DFT results

## Cu2CdSiSe3Te (Cm)
TASK results
mean electron mass: 0.16 m_e

## LiZrIrGe (F-43m)
MS2 results
calculated band gap: 1.7 eV

## α-PbO2-type germanium dioxide
rigid-ion Morse (force field) results
remark: without LO-TO splitting
top optical phonon: 938 cm-1
measured: GeO2 (rutile-type, P42/mnm): highest zone-centre phonon 873 cm⁻¹ (300 K, micro-Raman spectroscopy)

## BeCd4S5 (I-4m2)
GGA-PBEsol results
hole mass (harmonic mean over directions): 0.336 m_e
shear modulus (Hill average): 21.43 GPa
Young's modulus (Hill average): 58.05 GPa
elastic constant C11: 97.05 GPa
elastic constant C12: 38.58 GPa

## SrHgCu2As2 (P-3m1)
PET-OMat-S (machine-learned potential) results
lowest optical phonon at the zone centre (negative if imaginary): 53.00 cm⁻¹

## La3Tl2Ga (P-3m1)
r²SCAN results
remark: without LO-TO splitting
top optical phonon: 122 cm-1

## γ-TiCu (P4/nmm), -3% biaxial strain in the (110) plane
r2SCAN+D3(BJ) results
density of states within about 0.2 eV of the Fermi level: 0.524 states/eV per atom
mean Fermi velocity: 4.265 10⁵ m/s
energy relative to the unstrained cell: 25.53 meV/atom
mean in-plane stress, positive in tension: -10.79 GPa

## NaZr2BiTe2 (R-3m), at 1.5 GPa
PET-OMAD-S (machine-learned potential) results
remark: doubtful: it relaxed to a cell whose proportions differ from the given one's by over 8%
volume: 26 Å³/atom

## CrSnO2 (P63/mmc), -0.75% biaxial strain in the (11-20) plane
PET-OMat-S (machine-learned potential) results
energy relative to the unstrained cell: 1.340 meV/atom
mean in-plane stress, positive in tension: -2.185 GPa

## Cd6HgTe7 (R3m)
GGA-PBEsol results
volume: 34 Å³/atom

## TiTa3Nb2C6 (P3m1)
r²SCAN results
density: 10.67 g/cm³
mean distance to the nearest neighbour: 2.218 Å
lattice constant a: 3.148 Å
lattice constant c: 15.39 Å
mean distance from the Ti site to its 6 nearest neighbours: 2.202 Å

## TiMo3 (Cmcm), on the lattice of TiV3
r²SCAN results
mean distance to the nearest neighbour: 2.615 Å
mean distance from the Mo site to its first shell of neighbours: 2.806 Å

## Ga3AlN3As (P3m1), +2.4% shear strain between [1-100] and [11-20]
PET-OMat-S (machine-learned potential) results
lowest optical phonon at the zone centre (negative if imaginary): 65.62 cm⁻¹

## 2H-tin disulfide (P-3m1), +1.6% biaxial strain in the (10-10) plane
CHGNet 0.3.0+D3(BJ) (machine-learned potential) results
energy relative to the unstrained cell: 1.809 meV/atom
mean in-plane stress, positive in tension: 0.750 GPa

## Ag2ZnGeTe4 (I-4)
vdW-DF-cx results
remark: without LO-TO splitting
top optical phonon: 216 cm-1

## ScSO (Cmce)
HISS results
calculated smallest direct gap: 2.532 eV

## SrPb2S3 (P-3m1)
PET-MAD-S 1.6 (machine-learned potential) results
bulk modulus: 54 GPa

## LaIr2B2C (I4/mmm)
GGA-PBEsol results
remark: without LO-TO splitting
top optical phonon: 1207 cm-1

## Y2Au2Ga (Cmmm)
HSEsol results
density of states within about 0.2 eV of the Fermi level: 0.441 states/eV per atom

## YAu3P (I4mm)
DFT-LDA results
density of states within about 0.2 eV of the Fermi level: 0.312 states/eV per atom

## Ag2CdI4 (silver cadmium iodide) (P-42m)
TM results
hole mass (harmonic mean over directions): 0.610 m_e

## CdHgZnTe3 (Cm)
GGA-PBEsol results
calculated band gap: 0.3 eV

## Ca3Au2 (P-3m1)
GGA-PBEsol results
lowest optical phonon at the zone centre (negative if imaginary): 58.73 cm⁻¹
resistivity from phonons at 300 K (in the basal plane): 37.28 μΩ cm
resistivity from phonons at 300 K (along c): 27.26 μΩ cm
electron-phonon coupling constant λ: 0.427
electrons' mean free path at 300 K: 6.565 nm

## Ta3Au (P4/mmm)
DFT-LDA results
volume: 17 Å³/atom
measured: Ta3Au (Pm-3n): volume 17.78 Å³/atom (diffraction)